{"formula": "Fe2Co2SiGe", "sg": "Pmn21", "xc": "PET-OMat-S (machine-learned potential)", "E_f [eV per atom]": -0.25}
{"formula": "Sc5Co2Au", "sg": "Fmmm", "case": "neutral Au-on-Sc antisite (site 3 of 3), 32-atom cell, from the pure elements", "xc": "r²SCAN", "ΔEf [eV]": -0.26}
{"formula": "AlAu", "sg": "Pnma, orthorhombic", "xc": "LDA+SOC", "mean atomic volume [Å3/atom]": 16.5}
{"formula": "GaS", "sg": "R-3m", "xc": "r2SCAN+D3(BJ)", "unit-cell edge length a [Å]": 3.586, "c lattice constant [Å]": 23.21, "observed": "a = 3.605, c = 23.45 Å (3-layer polytype, powder X-ray diffraction)"}
{"formula": "PtAg3", "sg": "Pm-3m", "case": "Au substituting for Pt, 1 in 8", "xc": "MACE-MPA-0 (machine-learned potential)", "substitution energy [eV]": -0.20}
{"formula": "Ag2TcI6", "sg": "R-3", "case": "sheet, 2 layers", "xc": "r²SCAN", "work function Φ [eV]": 5.65}
{"formula": "Zn4AgAu3", "sg": "R-3m, rhombohedral", "case": "neutral Au-site vacancy (14-fold site), supercell size: 32 atoms, reference: pure elements", "xc": "PET-OMAD-S (machine-learned potential)", "ΔEf [eV]": 0.90}
{"formula": "ZrSrSe3 (010) surface", "sg": "Pnma, orthorhombic", "case": "t_film = 5.9 Å", "xc": "HSE06", "computed direct band gap [eV]": 2.351}
{"formula": "PtPd5", "sg": "P-6m2", "case": "(11-20) surface, 4.1 Å film", "xc": "r²SCAN", "work function Φ [eV]": 4.72}
{"formula": "wurtz-stannite CdAg2SiS4", "case": "Mg at the Ag position, substitution level 1/8", "xc": "GGA-PBEsol", "computed largest spacing between adjacent energy levels near the Fermi level [eV]": 0.946, "computed energy separation between the highest filled and lowest empty states [eV]": 0.000, "observed": "undoped CdAg2SiS4 (Pmn21): band gap 2.56 eV (powder, diffuse reflectance)"}
{"formula": "Mo2CoNi2Si4", "sg": "P-3m1", "case": "(10-10) surface, 13.0 Å film", "xc": "HSE06", "remark": "doubtful: it includes the strain energy of another functional's geometry", "surface energy σ [J/m²]": 1.85}
{"formula": "Mn3K2S4", "sg": "P2/c, monoclinic", "case": "neutral Mn-site vacancy (site 2 of 2), supercell size: 36 atoms, reference: pure elements", "xc": "GGA-PBEsol", "remark": "not the ground state", "ΔEf [eV]": 0.12}
{"formula": "InZnSc (11-20) surface", "sg": "P63mc, hexagonal", "case": "t_film = 8.9 Å", "xc": "r²SCAN", "average nearest-neighbour interatomic distance [Å]": 2.759, "film thickness measured between the outermost atomic centers [Å]": 7.339, "smallest interatomic separation [Å]": 2.607}
{"formula": "In6Ag3Sr2", "sg": "P31m, trigonal", "case": "neutral H interstitial defect, supercell size: 33 atoms, reference: pure elements", "xc": "GGA-PBEsol", "ΔEf [eV]": 0.25}
{"formula": "TiSn2O4", "sg": "P42/mbc, tetragonal", "case": "Zr at the Sn position, substitution level 1/8", "xc": "MACE-MPA-0 (machine-learned potential)", "substitution energy [eV]": -2.53}
{"formula": "Pb2ScNaO6", "sg": "R3, rhombohedral", "case": "Bi at the Pb position (site 1 of 2), substitution level 1/6", "xc": "SCAN", "computed largest spacing between adjacent energy levels near the Fermi level [eV]": 0.888, "computed energy separation between the highest filled and lowest empty states [eV]": 0.000}
{"formula": "L11 CuPt", "sg": "R-3m, rhombohedral", "case": "Ag at the Pt position, substitution level 1/16", "xc": "HSE06", "substitution energy [eV]": 0.85}
{"formula": "SnCuAg2 (100) surface", "sg": "Pmmn, orthorhombic", "case": "t_film = 4.6 Å", "xc": "r²SCAN", "remark": "doubtful", "density of states within about 0.2 eV of the Fermi energy [states/eV per atom]": 0.483}
{"formula": "Mo5V4", "sg": "C2/m, monoclinic", "case": "neutral vanadium-site vacancy (site 1 of 2), simulation box of 36 atoms", "xc": "r²SCAN", "max. displacement of host atoms [Å]": 0.059}
{"formula": "Zr2TiNi", "sg": "P4mm", "case": "(110) surface, 8.7 Å film", "xc": "HSEsol", "density of states within about 0.2 eV of the Fermi energy [states/eV per atom]": 0.541}
{"formula": "In5Y4Ba (110) surface", "sg": "P4/mmm, tetragonal", "case": "t_film = 10.7 Å", "xc": "WC", "remark": "doubtful: it includes the strain energy of another functional's geometry", "surface energy σ [J/m²]": 0.94}
{"formula": "HfTl2Br2I4", "sg": "C2/m, monoclinic", "xc": "SCAN", "remark": "doubtful: it includes the strain energy of another functional's geometry", "E_f [eV per atom]": -1.17}
{"formula": "Rh2WMg", "sg": "P4/mmm, tetragonal", "case": "Zr at the W position, substitution level 1/8", "xc": "N12", "remark": "doubtful: it includes the strain energy of another functional's geometry", "substitution energy [eV]": -1.09}
{"formula": "NiPtAl2O8", "sg": "Pmmm", "xc": "MACE-MPA-0 (machine-learned potential)", "remark": "doubtful: the cell and its end members may not have kept one structure", "excess enthalpy over a mechanical mixture of Pmmm PtAlO4 and Pmmm NiAlO4 [meV atom⁻¹]": -15.78}